Computed values

Compound, Symmetry, Case, measured, Method, Remark, Result
Sn2GeSiO8, "C2/m, monoclinic", -, -, r²SCAN+rVV10, -, hole mass (harmonic mean over directions) 1.373 m_e
InCuSO, "C2/m, monoclinic", -, -, r²SCAN+D3(BJ), -, energy of formation -0.90 eV/atom
SnHfS2Te2, "P3m1, trigonal", -, -, vdW-DF, -, energy of formation -0.67 eV/atom
ZrLi2Na2O4, "C2/m, monoclinic", -, -, PBEsol, -, mean electronic relative permittivity 3.311; long-wavelength refractive index (mean over directions) 1.820
HgZnBe2S4, "P-42m, tetragonal", -, -, r2SCAN, -, calculated smallest direct gap 2.304 eV
Co2NiMgN, P4/mmm, -, -, PBEsol, -, lowest optical phonon at the zone centre (negative if imaginary) 162.0 cm⁻¹
Zr2Pt2GaBi, I-42d, -, -, PBEsol, doubtful, static permittivity 23.5
Hg2Ag3, C2/m, -, -, HSE06, without LO-TO splitting, top optical phonon 120 cm-1
Al3In2N5, "R3m, rhombohedral", +1% biaxial strain in the (0001) plane, -, PBEsol, -, lowest optical phonon at the zone centre (negative if imaginary) 61.99 cm⁻¹
CaYPd4Mg2, P-6m2, -, -, r2SCAN, -, density of states within about 0.2 eV of the Fermi level 0.389 states/eV per atom
WLiRbO4, "I-4, tetragonal", -, -, r2SCAN, -, lowest optical phonon at the zone centre (negative if imaginary) 74.51 cm⁻¹
Pd2NiTi3Ge3, "Amm2, orthorhombic", -, -, MACE-MPA-0 (machine-learned potential), -, lowest optical phonon at the zone centre (negative if imaginary) 87.49 cm⁻¹
Cd4MgS2Se3, "R3m, rhombohedral", -3% uniaxial strain along [0001], -, r2SCAN, without LO-TO splitting, top optical phonon 324 cm-1
Sc3As2S, "Immm, orthorhombic", at 20 GPa, -, r2SCAN, -, longest distance from Sc to its first shell of neighbours 2.576 Å; change in volume -14.31 %
Al4In2N3Sb3, "P3m1, trigonal", -, -, LDA, -, density of states within about 0.4 eV of the Fermi level 0.211 states/eV per atom
In5AlSb3As3, P3m1, -, -, PBEsol, -, volume 30.4 Å³/atom
HfPbO3, "R3m, rhombohedral", -1.5% biaxial strain in the (0001) plane, "unstrained HfPbO3 (perovskite, Pbam): band gap 3.4 eV (optical measurement)", GLLB-SC, -, calculated band gap 5.28 eV
Ru3Nb, "P63/mmc, hexagonal", -, -, SevenNet-l3i5 (machine-learned potential), -, volume 15.0 Å³/atom
TaAlBa2O6, "Fm-3m, cubic", -, -, rSCAN, -, energy of formation -3.35 eV/atom
CdFeRhSc, "F-43m, cubic", -, -, PET-OMat-S (machine-learned potential), without LO-TO splitting, top optical phonon 206 cm-1
RhPt3, "Pm-3m, cubic", on the lattice of Mn3Rh, -, HSE12, -, calculated band gap 0.00 eV
SnVSSe3, "Cm, monoclinic", on the lattice of ZrSnSSe3, -, HSE06+D3(BJ), -, net moment 0.17 μB/atom
TiWSiN, "Pmm2, orthorhombic", -, -, r2SCAN, -, density 8.945 g/cm³; mean distance to the nearest neighbour 2.264 Å; lattice constant a 2.795 Å; lattice constant b 2.814 Å; lattice constant c 6.463 Å; mean distance from the Ti site to its 2 nearest neighbours 2.136 Å
NiSrTeO6, "P312, trigonal", -, -, HSE06, -, volume 13.1 Å³/atom
Ba2Zn3Ga, Pmm2, -, -, BEEF-vdW, -, calculated band gap 0.00 eV
Bi2MgF12, "P-1, triclinic", -, -, rVV10, doubtful, hole mass (harmonic mean over directions) 4.511 m_e
AlGaO3, Cmc21, -, -, r²SCAN+D3(BJ), -, energy of formation -2.61 eV/atom
Ir2CuAl, P4mm, on the lattice of Ag2CuAl, -, HSE06, -, calculated band gap 0.00 eV
AlPdLi2, "F-43m, cubic", -, a = 6.033 Å (diffraction), r2SCAN, -, density 4.383 g/cm³; mean distance to the nearest neighbour 2.627 Å; lattice constant a 6.066 Å; mean distance from the Pd site to its 8 nearest neighbours 2.627 Å
Ni2Mg2Ca, "I4/mmm, tetragonal", -, -, HSE06, -, lowest optical phonon at the zone centre (negative if imaginary) 125.0 cm⁻¹
Ti3WC4, "I4/mmm, tetragonal", -, -, r²SCAN+SOC, -, density of states within about 0.2 eV of the Fermi level 0.283 states/eV per atom
10H-ZnS, -, -1.6% biaxial strain in the (0001) plane, "unstrained ZnS (β, F-43m): band gap 3.6 eV (0 K)", TASK, -, calculated band gap 3.89 eV